C2O2N2Br2 (P212121): calculated and measured properties

Volume
- calculated, r²SCAN+rVV10: 17.95 Å³/atom
- measured: 18.27 Å³/atom (90 K, diffraction)